First-principles data

* La3NbO7 (Cmcm): r2SCAN meta-GGA mean atomic volume 15.0 Å³ per atom [lab value: volume 15.01 Å³/atom (diffraction)]